DFT results

monoclinic IrSr3C3P2N [Pm, #6] by SevenNet-l3i5 (machine-learned potential) => average volume per atom 22.8 Å^3/atom
orthorhombic Ga3Cd [Cmmm, #65], ε_[010] = +1%, uniaxial by PBEsol (remark: doubtful: it relaxed to a cell whose proportions differ from the given one's by over 8%) => average volume per atom 18.8 Å^3/atom
monoclinic MoWTaS6 [Cm, #8], (001) in-plane biaxial strain of +2% by rev-vdW-DF2 => average volume per atom 18.8 Å^3/atom
orthorhombic ordered Ag2Al0.5Ga0.5 [Pmc21, #26] by HSE06 => average volume per atom 17.0 Å^3/atom
triclinic PdLaO4 [P-1, #2] by PET-OMat-S (machine-learned potential) => average volume per atom 14.3 Å^3/atom
hexagonal Ru2Ta [P6422, #181], 2 GPa by r2SCAN => average volume per atom 15.2 Å^3/atom
rhombohedral ordered InAs0.5Sb0.5 [R3m, #160] by r2SCAN => average volume per atom 31.8 Å^3/atom
tetragonal Cs2Cd2AsBi [P4mm, #99] by revTPSS => average volume per atom 35.1 Å^3/atom
monoclinic C6H11Cl3O2 [P21/c, #14], 2 GPa by optPBE-vdW => average volume per atom 9.3 Å^3/atom; vs measured: C6H11Cl3O2 (P21/c) at ambient pressure: volume 10.45 Å³/atom (223 K, diffraction)
Zn2Cd3Se3Te2 [R3m] by Stillinger-Weber (force field) => average volume per atom 27.8 Å^3/atom
cubic RuNb7 [Im-3m, #229], ε_[001] = +1.5%, uniaxial by HSE06 => average volume per atom 17.2 Å^3/atom
rhombohedral Co4MnTe6 [R-3, #148] by PBEsol (remark: not the ground state) => average volume per atom 18.6 Å^3/atom
Cs3Ag2I [P4/mmm], +3% uniaxial strain along [100] by HSE06 => average volume per atom 49.9 Å^3/atom
cubic WFePb2O6 [Fm-3m, #225] by PBEsol => average volume per atom 12.6 Å^3/atom
orthorhombic ZrCdTlKS4 [I222, #23] by PET-OMat-S+D3(BJ) (machine-learned potential) => average volume per atom 24.8 Å^3/atom
R-diniobium pentoxide [C2/m, #12] by PET-MAD-S 1.6 (machine-learned potential) => average volume per atom 14.0 Å^3/atom; vs measured: volume 14.64 Å³/atom (diffraction)